DFT results

According to PBEsol, Sc₂Sn₂O₇ in C2/m has a formation energy per atom of -2.5 eV atom⁻¹.
According to r²SCAN, CdAl4Sb4Te in R3m has a computed smallest direct gap of 1.568 eV.
According to PET-OMat-S (machine-learned potential), HfPd₄Zn in F4̄3m has a formation energy per atom of -0.4 eV atom⁻¹.
According to SG4, InAlPSb in P2₁/m (-2% biaxial strain in the (001) plane) has a N(E) within ~0.2 eV of E_F of 0.331 states/eV per atom.
At the HSE06 level, In₂AsP in Imma shows a N(E) within ~0.4 eV of E_F of 0.417 states/eV per atom.
At the OFR2 level, Mn2Fe3Al in P4/mmm shows a net magnetization of 0.9 Bohr magnetons per atom.
At the HSE06 level, Cu₃AgCd₂Si₂S₄Te₄ in C2 shows a computed smallest direct gap of 1.113 eV.
According to r²SCAN, In₄GaPAs₄ in Imm2 has a computed band gap of 0.3 eV.
At the r2SCAN+D3(BJ) level, Sn₃S₂Se₄ in P3̄m1 (P-3m1 order with 17% unlike pairs) shows an energy relative to the P3̄m1 ordering with 33% unlike pairs of -0.113 meV/atom.
According to rev-vdW-DF2, GeSe₂ in P4₁2₁2 has an elastic constant C33 of 26.07 GPa, an elastic constant C44 of 23.88 GPa, a ν (Hill average) of 0.246, a longitudinal sound speed in the polycrystalline material of 2.912 km/s, a polycrystalline shear wave velocity of 1.690 km/s and an elastic-constant Debye temperature T_D of 186.8 K.
At the r²SCAN level, Mo₃RuIrPt in Amm2 (-1.2% uniaxial strain along [001]) shows a longest center-to-vertex distance in the Pt coordination polyhedron of 2.820 Å and an average transverse strain of 0.367 %.
At the PET-MAD-S 1.6 (machine-learned potential) level, PbSiGe₆ in I4̄ (-2.25% biaxial strain in the (110) plane) shows an elastic strain energy of 9.432 meV/atom and an average in-plane stress (tensile positive) of -2.815 GPa.
According to LAK, Mo₂Co₃Si₄ in Imm2 has a N(E) within ~0.2 eV of E_F of 0.736 states/eV per atom.
At the MACE-MPA-0 (machine-learned potential) level, LaAuPb in P6₃mc (+1.5% shear strain between [1-100] and [0001]) (remark: without LO-TO splitting) shows a highest Γ-point phonon frequency of 121 1/cm.
At the PBEsol level, RbLiIrCl₆ in P3̄1c shows a volume per atom of 28 A^3/atom.
According to PET-OMAD-S (machine-learned potential), chalcopyrite ZnSnAs₂ (+0.8% uniaxial strain along [110]) has a volume per atom of 25 A^3/atom. Measurements on unstrained ZnSnAs2 (I-42d) find a volume of 25.04 Å³/atom (diffraction).